PBE gives Na2PtGeO4 (P-3m1) (keeping the Na2NiGeO4 lattice) a D(E) averaged from about 0.2 eV below to about 0.2 eV above EF of 0.442 states/eV per atom. TPSS predicts that Ti2NbVSi4 (Pmm2) has a D(E) averaged from about 0.2 eV below to about 0.2 eV above EF of 0.609 states/eV per atom. PBE gives wurtzite ZnTe (+1% (0001) biaxial strain, out-of-plane dimension fixed) a ⟨dNN⟩ of 2.693 angstrom, a minimum distance from Te to its nearest neighbors of 2.693 angstrom and a largest Te–ligand distance in the first coordination shell of 2.695 angstrom. PET-MAD-S 1.6 (machine-learned potential) gives beta-Sn3N4 a lowest zone-center optical phonon frequency (negative if imaginary) of 41.86 1/cm. PBE gives AgInAu2Sn (P3m1) (+2.4% biaxial strain in the (10-10) plane) a D(E) averaged from about 0.2 eV below to about 0.2 eV above EF of 0.363 states/eV per atom and an avg. in-plane stress (+ = tension) of 0.690 GPa. r²SCAN predicts that BaSrZr2O6 (Imm2) has a theoretical smallest valence-to-conduction band gap at the same k-point of 4.091 eV. MACE-MPA-0 (machine-learned potential) gives In2TeS (Ima2) (remark: doubtful: it relaxed to a cell whose proportions differ from the given one's by over 8%) a formation enthalpy of -0.36 eV/atom. r²SCAN predicts that Hf3C2 (P6_3/mmc) (at a pressure of 3 GPa) has a theoretical band gap of 0.00 eV. PBE predicts that a 2D form of HfTi2Se6 (uniaxial strain of +2.4% in the sheet plane, transverse to the shortest primitive vector) has a theoretical band gap of 0.00 eV. PBEsol gives Pt (Fm-3m) a D(E) averaged from about 0.2 eV below to about 0.2 eV above EF of 1.780 states/eV per atom, a mean Fermi speed of 4.393 10⁵ m/s, a shear modulus (VRH average) of 66.73 GPa, a Young's modulus E in the Hill approximation of 186.0 GPa, a C44 of 78.54 GPa and a vt (polycrystal) of 1.756 km/s. In the lab, it shows a shear modulus of 64 GPa (fcc), a Young's modulus of 172 GPa (fcc), a C44 of 76.5 GPa (fcc) and a transverse speed of sound of 1730 m/s (293 K). GFN1-xTB (tight binding) gives WSSe (P-3m1) a directional harmonic mean hole mass ⟨1/mh*⟩⁻¹ of 0.752 m₀. PBE predicts that B2 TiZn (Pm-3m) ((001) biaxial strain, ε = +0.8%) has an atomic volume of 15.6 Å³/atom. CHGNet 0.3.0 (machine-learned potential) predicts that TiMoN2 (P-6m2) ((0001) biaxial strain, ε = -1%) has an atomic volume of 9.8 Å³/atom. LDA gives HfSi2GeO8 (Cm) a directional harmonic mean hole mass ⟨1/mh*⟩⁻¹ of 4.184 m₀. PBE gives NiAs-type CrSe (strained +1.8% in shear between [1-100] and [0001]) (remark: not the ground state) a D(E) averaged from about 0.2 eV below to about 0.2 eV above EF of 0.578 states/eV per atom, a spin polarization ratio near the Fermi energy of 36.41 %, a maximum site-projected spin moment of 3.557 Bohr magnetons, a strain energy Es of 0.634 meV per atom and a τ_shear of 0.578 GPa. When unstrained CrSe (P63/mmc) is measured, the ordered moment is 2.9 μB (powder, for Cr, in the basal plane, neutron diffraction). r²SCAN gives YCl3 (P6_3/m) (-1.6% strain applied along the [0001] axis) an atomic volume of 24.3 Å³/atom. Measurements on unstrained YCl3 (C2/m) find a volume of 31.05 Å³/atom (diffraction). HSEsol gives SiO2 (I4_1/amd) a theoretical band gap of 8.11 eV. Experiment gives SiO2 (phase not stated) a band gap of 9.0 eV (indirect). PBE gives CdZnSSe (P3m1) ((0001) biaxial strain, ε = +1.2%) (remark: without LO-TO splitting) a highest phonon wavenumber at q = 0 (without LO–TO splitting) of 277 1/cm. PBE predicts that SnSi5C6 (P31m) has a low-frequency dielectric constant of 11.3. PBEsol predicts that S (Pm-3m) (remark: doubtful) has a mean Fermi speed of 15.28 10⁵ m/s. PET-OMAD-S (machine-learned potential) gives KNaO (F-43m) (at a pressure of 10 GPa) an atomic volume of 15.0 Å³/atom. rSCAN gives rock-salt InSb (Fm-3m) an atomic volume of 28.1 Å³/atom. When InSb (F-43m) is measured, the volume is 33.85 Å³/atom (diffraction). SevenNet-l3i5 (machine-learned potential) predicts that clausthalite (PbSe) has an atomic volume of 30.1 Å³/atom. In experiments on it, the volume is 28.67 Å³/atom (298 K, diffraction). vdW-DF-cx predicts that cubic BaTiO3 (Pm-3m) (+1% strain applied along the [110] axis) has a directional harmonic mean hole mass ⟨1/mh*⟩⁻¹ of 1.113 m₀, a strain energy Es of 1.158 meV per atom and a uniaxial stress σ (positive in tension) of 2.953 GPa. SevenNet-0 (machine-learned potential) predicts that Ta2CN (P-6m2) (+2.4% strain applied along the [0001] axis) has a lowest zone-center optical phonon frequency (negative if imaginary) of 83.30 1/cm. PBE+D3(BJ) predicts that defect chalcopyrite CdIn2Se4 (I-4) (+3.6% biaxial strain in the (100) plane) has a theoretical band gap of 0.86 eV. In experiments on unstrained CdIn2Se4 (β, I-4), the band gap is 1.3 eV (indirect, absorption edge). MS2 gives NiFe (R-3m) a magnetic moment of 1.68 Bohr magnetons per atom. When NiFe (alloy, Fm-3m) is measured, the saturation moment per atom is 1.64 μB (magnetic induction). LDA predicts that Ga4Se3S (P-6m2) has a directional harmonic mean hole mass ⟨1/mh*⟩⁻¹ of 0.204 m₀. PBEsol predicts that Hg3SSeTe (P3m1) has an atomic volume of 29.6 Å³/atom. LAK gives NbPtTe4 (P2/m) a D(E) averaged from about 0.2 eV below to about 0.2 eV above EF of 0.583 states/eV per atom. SevenNet-0 (machine-learned potential) gives Ge2VSbS5 (P3m1) (remark: doubtful: it includes the strain energy of another functional's geometry) a formation enthalpy of -0.30 eV/atom. PBE gives Pb2ZrTiO6 (P4mm) (-2% strain applied along the [110] axis) an atomic volume of 14.5 Å³/atom.